1. orthorhombic AlBP2 (#31), (100) surface plane, 8.6 Å film: r2SCAN ionization energy 5.50 eV
2. orthorhombic Ga3PtZr4 (#25), Pd dopant on a Pt site, 1 in 4: r2SCAN lattice parameter a 3.869 angstrom, cell length b 3.876 angstrom, lattice parameter c 10.31 angstrom, average distance from the dopant site to its 9 nearest neighbors 2.837 angstrom, change in cell volume per atom -0.018 %
3. palmierite-type strontium orthovanadate, Pb dopant on a Sr site (10-fold site), 1 in 6: WC (remark: doubtful: it includes the strain energy of another functional's geometry) substitutional energy 4.39 eV
4. rhombohedral TlRbI2 (#160): r2SCAN+SOC electron effective mass 0.46 m0
5. SrAuAg (P-6m2): rMS-RPBEl (remark: doubtful: it includes the strain energy of another functional's geometry) formation enthalpy -0.51 eV/atom
6. monoclinic NiPtZr2Ge4 (#6), neutral missing Pt atom, 32-atom cell, from the pure elements: TM (remark: doubtful: it includes the strain energy of another functional's geometry) ΔE_f 1.65 eV
7. rhombohedral Cr3Ti2Zr2N7 (#160), C dopant on a N site (site 1 of 7), 14.3% C: WC DOS near E_F (about ±0.4 eV) 0.442 states/eV per atom, spin polarization near the Fermi level 16.49 %, total magnetic moment per cell 6.569 μ_B, largest atomic spin magnetic moment 2.357 μ_B
8. RhPS (P213): PBE0 median energy of optical transitions 5.118 eV
9. AgCd2AlSe4 (I-42m), (100) surface, 15.0 Å film: SCAN+rVV10 computed E_g 1.11 eV
10. monoclinic ZrRb2Cl2I4 (#12), (001) surface plane, 6.4 Å film: PET-OMat-S (machine-learned potential) surface energy σ 0.00 J m⁻²
11. orthorhombic Al3BP3As (#25), (010) surface plane, 9.3 Å film: HSE06 computed E_g 0.72 eV
12. tetragonal NiCaSi3 (#107): PBEsol formation enthalpy -0.57 eV/atom
13. wolframite-type nickel molybdate (#13), Li dopant on a Ni site, 1 in 4: r2SCAN (remark: not the ground state) total magnetic moment per cell 5 μ_B, largest atomic spin magnetic moment 1.448 μ_B
14. Ni3Sr2, film, in (110) orientation,, about 9 Å thick, with Ba for the outermost Sr: r2SCAN work function 2.34 eV
15. tetragonal Ti6CN2 (#136), (001) surface plane, 18.2 Å film: mBEEF work function 3.05 eV
16. tetragonal Zn6CdMgS8 (#111), neutral missing Zn atom (site 2 of 3), 32-atom cell: r2SCAN mean outward displacement of first-shell atoms from the defect site 0.034 angstrom, maximum host-atom displacement 0.108 angstrom
17. chalcopyrite magnesium silicon arsenide, Ag dopant on a Si site, 1 in 16: r2SCAN total magnetic moment per cell 3 μ_B, largest atomic spin magnetic moment 0.263 μ_B
18. CuScO2, film, in (11-20) orientation,, about 10 Å thick, with In for the outermost Sc: HSE06 computed E_g^dir 2.101 eV
19. orthorhombic TaTi3 (#44), (100) surface plane, 4.2 Å film: rev-vdW-DF2 work function 3.58 eV
20. monoclinic Cd4MgS3Se2 (#8), Li dopant on a Cd site (next to 4 Se), 1 in 12: r2SCAN lattice parameter a 7.192 angstrom, cell length b 4.154 angstrom, lattice parameter c 17.39 angstrom, average distance from the dopant site to its 4 nearest neighbors 2.500 angstrom, change in cell volume per atom -1.689 %
21. tetragonal InZnCu14 (#123), neutral missing Cu atom (site 5 of 5), 32-atom cell, from the pure elements: PBEsol ΔE_f 1.02 eV
22. cubic PdMg7C4 (#227), far pair: HSE06 computed largest energy gap near the Fermi level 0.275 eV, computed energy of the lowest unoccupied state relative to the highest occupied state 0.000 eV
23. mullite-type Al4Bi2O9, Sb dopant on a Bi site, 1 in 4: r2SCAN+D3(BJ)-ATM substitutional energy -0.19 eV
24. CoSeBr (Pmmn): r2SCAN (remark: doubtful: it includes the strain energy of another functional's geometry) formation enthalpy -0.47 eV/atom
25. trigonal RhRb3F6 (#164): HSE06 cell volume per atom 23.3 Å3/atom
26. tetragonal AlGaCu2Te4 (#121), neutral missing Te atom, 32-atom cell: r2SCAN+D4 computed largest energy gap near the Fermi level 0.382 eV, computed energy of the lowest unoccupied state relative to the highest occupied state 0.382 eV; vs experimental value: AlGaCu2Te4 (alloy, I-42d): band gap 1.42 eV (nanostructure)
27. monoclinic SnVS4 (#14), (001) surface plane, 12.4 Å film: PBEsol work function 4.79 eV
28. cubic ZnNi12Ge3 (#229): r2SCAN (remark: doubtful: it includes the strain energy of another functional's geometry) formation enthalpy -0.22 eV/atom
29. tetragonal AuRhMn2Sb2 (#115): PBEsol+SOC net magnetic moment μ 1.34 μ_B/atom
30. orthorhombic Al8Ir2W (#71), (001) surface plane, 11.0 Å film: HSE06 computed E_g 0.00 eV
31. Co2AsO4Cl (P21/m): r2SCAN largest atomic spin magnetic moment 2.612 μ_B
32. hexagonal Pd2BaGe (#194), neutral missing Pd atom, 32-atom cell: r2SCAN+SOC DOS near E_F (about ±0.4 eV) 0.552 states/eV per atom